Computed values

[PBEsol] AlRhRuNb [No. 99]: Debye characteristic temperature from elastic data = 432.9 K
[PW91] β-cristobalite SiO2 [I-42d] (remark: doubtful: it includes the strain energy of another functional's geometry): total energy with respect to the rutile-type structure = -197.6 meV/atom
[PBEsol] cubic K3Bi [Fm-3m] (remark: without LO-TO splitting): highest-frequency Γ mode without LO–TO splitting = 112 1/cm
[PBEsol] δ-SnAu [No. 194], at 2 GPa: volume = 22.1 Å³ per atom [experiment: SnAu (P63/mmc) at ambient pressure: volume 22.35 Å³/atom (diffraction)]